{"compound": "AsBa2CuS", "space_group": "P6_3/mmc, no. 194", "method": "DFT (r2SCAN)", "computed band gap [eV]": 0.39}
{"compound": "Br2GaH2P", "space_group": "Imm2, no. 44", "method": "hybrid DFT (HSE06)", "computed band gap [eV]": 3.72}
{"compound": "manganese arsenide Mn3As2", "space_group": "P-3m1, no. 164", "method": "hybrid DFT (HSE06)", "computed band gap [eV]": 0.49}
{"compound": "strontium indium phosphide SrIn2P2", "space_group": "P6_3/mmc, no. 194", "method": "hybrid DFT (HSE06)", "computed band gap [eV]": 0.94}
{"compound": "AgClCs2F8", "space_group": "Immm, no. 71", "method": "DD-r²SCANH with spin-orbit coupling", "computed band gap [eV]": 5.83}
{"compound": "intermetallic MgSn", "space_group": "P4/mmm, no. 123", "method": "DFT-PBEsol", "computed band gap [eV]": 0.00}
{"compound": "ordered K0.75Na0.25H", "space_group": "Pm-3m, no. 221", "method": "hybrid DFT (HSE06)", "computed band gap [eV]": 3.24}
{"compound": "intermetallic PaPtIn", "space_group": "F-43m, no. 216", "method": "DFT (r2SCAN)", "computed band gap [eV]": 0.11}
{"compound": "ordered Mg0.5Hg0.5Se", "space_group": "P-4m2, no. 115", "method": "DD-RSH-CAM with spin-orbit coupling", "computed band gap [eV]": 1.86}
{"compound": "α-GaO(OH)", "space_group": "Pnma", "expt.": "GaO(OH) (Pnma): band gap 5.27 eV (film)", "method": "DFT (r2SCAN)", "computed band gap [eV]": 4.00}
{"compound": "hafnium palladium germanide HfPdGe", "space_group": "F-43m, no. 216", "method": "hybrid DFT (HSE06)", "computed band gap [eV]": 0.80}
{"compound": "potassium thallium fluoride KTl3F4", "space_group": "P4mm, no. 99", "method": "hybrid DFT (HSE06)", "computed band gap [eV]": 3.62}
{"compound": "BiSbCl2", "space_group": "C2/m", "method": "hybrid DFT (HSE06)", "computed band gap [eV]": 1.03}
{"compound": "F2IRb3", "space_group": "P-3m1, no. 164", "method": "hybrid DFT (HSE06)", "computed band gap [eV]": 3.98}
{"compound": "ordered In1.5Al0.5Se2.5S0.5", "space_group": "Pm, no. 6", "method": "GW (G0W0 from r²SCAN)", "computed band gap [eV]": 1.63}
{"compound": "BrCl2Cs", "space_group": "Pnma, no. 62", "method": "evGW0", "computed band gap [eV]": 5.89}